Computed values

DFT (r2SCAN) gives CaO2 (Pna21) a unit-cell edge length a of 7.036 Å, a unit-cell parameter b of 3.581 Å, a lattice parameter c of 5.907 Å, a ρ_calc of 3.217 g/cc and an average nearest-neighbor distance ⟨dNN⟩ of 1.783 Å. Experimentally, it has a = 7.103, b = 3.594, c = 5.926 Å (synchrotron powder X-ray diffraction, on the paper's own axes). Experimentally, CaO2 (I4/mmm) has a density of 3.23 g/cm³.
DFT (r2SCAN) predicts that W2TiC2 (No. 71) has a unit-cell edge length a of 3.015 Å, a unit-cell parameter b of 4.283 Å, a lattice parameter c of 9.088 Å, a ρ_calc of 12.44 g/cc and an average nearest-neighbor distance ⟨dNN⟩ of 2.109 Å.
hybrid DFT (HSE06) predicts that VTlK2Se4 (No. 121) (-1% uniaxial strain along [001]) has a unit-cell edge length a of 8.027 Å, a lattice parameter c of 7.719 Å, a ρ_calc of 4.337 g/cc, an average nearest-neighbor distance ⟨dNN⟩ of 2.634 Å, a minimum distance from K to its nearest neighbors of 3.308 Å and a distance from potassium to the furthest atom in its first coordination sphere of 3.308 Å.
DFT (r2SCAN) predicts that CaRb2Cl2Br2 (No. 139) has a unit-cell edge length a of 5.331 Å, a lattice parameter c of 17.39 Å, a ρ_calc of 2.969 g/cc, an average nearest-neighbor distance ⟨dNN⟩ of 2.938 Å and an average distance d_avg from Rb to the 9 nearest atoms of 3.663 Å.